DFT results

SevenNet-0 (machine-learned potential) predicts that AgCaCl₃ (P-31m) (remark: doubtful: it relaxed to a cell whose proportions differ from the given one's by over 8%) has a second-order elastic constant C11 of 32.66 GPa, a second-order elastic constant C12 of 17.03 GPa, a second-order elastic constant C13 of 3.05 GPa, a second-order elastic constant C33 of 6.36 GPa and a second-order elastic constant C44 of 0.26 GPa.
PBEsol predicts that AuBa₂Cu (R3m) (+2.4% uniaxial deformation along [1-100], cell otherwise fixed) has an electronic density of states near the Fermi level (within about 0.2 eV) of 0.676 states/eV per atom, an average Fermi velocity of 3.470 10⁵ m/s, an elastic strain energy of 3.092 meV atom⁻¹ and a stress along the uniaxial loading direction (positive for tension) of 1.120 GPa.
r²SCANh predicts that ordered SrSe₀.₅Te₀.₅ (R-3m) has a theoretical VBM–CBM gap of 2.60 eV.
BLYP predicts that Mo₂N₃Zr (P-6m2) has an enthalpy of formation of -0.55 eV/atom.
r2SCAN predicts that Be₃Se₅Zn₂ (R3m) has a static dielectric constant of 8.4.
r2SCAN predicts that Rb2NaInI4 (P2/m) (+0.75% biaxial strain in the (100) plane) has a volume of 44.7 Å3/atom.
PBEsol gives manganese disilicide (P6₄22) an enthalpy of formation of -0.39 eV/atom.
MS0 gives Al₂O₈PbSi₂ (P-3) (remark: doubtful) a hole eff. mass (directional harmonic avg.) of 2.451 m0.
PET-OMAD-S (machine-learned potential) predicts that Pb5S2Se3 (R-3m) has a volume of 27.3 Å3/atom.
PBEsol predicts that Br₂ILi (P6₃/mmc) (remark: without LO-TO splitting) has a highest optical phonon frequency at Γ of 257 cm⁻¹.
rVV10 gives β-GaSe (P63/mmc) (+1.5% uniaxial strain along [1-100]) an elastic strain energy of 1.377 meV atom⁻¹ and a stress along the uniaxial loading direction (positive for tension) of 1.143 GPa.
PET-OMat-S (machine-learned potential) predicts that As₂BaTi (P6₃/mmc) has a compression modulus of 61 GPa.
MACE-MPA-0 (machine-learned potential) gives InPbO3 (P-31m) a lowest optical phonon frequency at Γ (imaginary shown as negative) of -52.00 cm⁻¹.
PET-OMAD-S (machine-learned potential) predicts that BaIn2P2 (R-3m) has a volume of 27.4 Å3/atom. In the lab, BaIn2P2 (P21/m) shows a volume of 26.92 Å³/atom (90 K, diffraction).
r2SCAN predicts that Ga₃O₇V (R3m) (-1% biaxial strain parallel to (11-20)) has an out-of-plane strain ε⊥ for the (11-20) orientation of 1.080 %.
LAK predicts that lithium tetraselenophosphate (P-43m) has an electron effective mass of 0.66 m0.
PBEsol gives COSc₄ (P2/m) a compression modulus of 94 GPa.
HSE06 predicts that Ag₂CdGeS₂Se₂ (Fmm2) has an enthalpy of formation of -0.41 eV/atom.
v2-sregTM gives IrLa₂Te (R-3m) an electronic density of states near the Fermi level (within about 0.2 eV) of 0.617 states/eV per atom and an average Fermi velocity of 4.359 10⁵ m/s.
PBE0-1/3 gives ordered In₀.₇₅Ga₀.₂₅Sb (I-42m) a volume of 32.9 Å3/atom.
r2SCAN gives Co₃CuNb₂ (R-3m) (remark: doubtful: the cells may be in different spin or electronic states, so their differences needn't come from the stated change) a second-order elastic constant C33 of 402.4 GPa and a second-order elastic constant C44 of 89.59 GPa.
HSE12s gives ordered In₀.₂₅Ga₀.₇₅Te₀.₅S₀.₅ (P3m1) (under +3.38% shear between [1-100] and [11-20]) a theoretical lowest direct bandgap of 0.489 eV.
r2SCAN gives Cs2LaBiSe4 (P2/m) a hole eff. mass (directional harmonic avg.) of 0.580 m0.
PET-MAD-S 1.6 (machine-learned potential) predicts that CdS₂SeSn₂ (P3m1) (remark: without LO-TO splitting) has a highest optical phonon frequency at Γ of 226 cm⁻¹.